DFT results

| compound | space group | method | cell volume per atom [A^3/atom] | expt. |
|---|---|---|---|---|
| InGa2P2As | Imm2 | r2SCANh | 22.7 | - |
| Cu2AlS3 | Cm | GGA-PBEsol | 17.7 | - |
| Sn2SiTe3S | Cm | r²SCAN | 36.4 | - |
| BSe | P-3m1 | rVV10 | 16.8 | - |
| BiIn2SbTe6 | Pm | r2SCAN+D3(BJ) | 32.7 | - |
| ScHf3N4 (scandium hafnium nitride) | Pm-3m | PET-OMat-S (machine-learned potential) | 11.6 | - |
| ZrSiS4 | P2/m | r2SCAN+D3(BJ) | 20.5 | - |
| TaVGa | Imma | GGA-PBEsol | 14.8 | - |
| Cs2KRbIn4O4 | P1 | HSE | 26.8 | - |
| PdAu5Cu4 intermetallic | Cmmm | r²SCAN | 14.9 | - |
| ordered In0.75Ga0.25Te0.25Se0.5S0.25 | Pm | r2SCAN+D3(BJ) | 29.2 | - |
| MgZn2Ga2O6 (magnesium zinc gallium oxide) | Cm | GGA-PBEsol | 11.1 | - |
| Ba2CuSi3 (barium copper silicide) | Fmmm | r²SCAN | 25.3 | - |
| TiTaCN | R3m | SevenNet-l3i5 (machine-learned potential) | 10.5 | - |
| CsIn3 | I-4m2 | PET-MAD-S 1.6 (machine-learned potential) | 35.3 | volume = 34.77 Å³/atom (diffraction) |
| Sr2Zn3Al | P-6m2 | PET-MAD-S 1.6 (machine-learned potential) | 25.5 | - |
| Ti2PdSiGe | Pmc21 | PET-OMAD-S (machine-learned potential) | 15.0 | - |
| HfMn2P2 (hafnium manganese phosphide) | I4/mmm | DFT-LDA | 12.5 | - |
| potassium astatide | Fm-3m | HSE | 49.2 | - |
| YIrGa intermetallic | Pnma | PET-OMat-S (machine-learned potential) | 19.3 | - |
| La3Ni2N3Sb2 | I4/mmm | r²SCAN | 18.3 | - |
| AgNi3PdSn | R3m | PET-OMat-S (machine-learned potential) | 14.6 | - |
| RuCo2Rh3Al6 intermetallic | Pmm2 | GGA-PBEsol | 12.5 | - |
| SrCa4Au2 intermetallic | P21/m | r²SCAN | 32.7 | - |
| YPo | Fm-3m | optB86b-vdW | 31.1 | volume = 30.53 Å³/atom (diffraction) |
| FeRh2Co intermetallic | I-4m2 | GGA-PBEsol | 12.2 | - |
| Pt2Ni | I41/amd | SevenNet-l3i5 (machine-learned potential) | 14.2 | - |
| Fe2Pd2Ni5 intermetallic | C2/m | r2SCAN+rVV10 | 11.8 | - |
| AgCuAlGaSe2Te2 | C2 | GGA-PBEsol | 25.5 | - |
| MgPdGa intermetallic | P-62m | GGA-PBEsol | 16.0 | - |
| ZnHg2Se3 (zinc mercury selenide) | P1 | r2SCAN+D3(BJ) | 24.1 | - |
| SrPd2Bi intermetallic | Pmmn | GGA-PBEsol | 23.7 | - |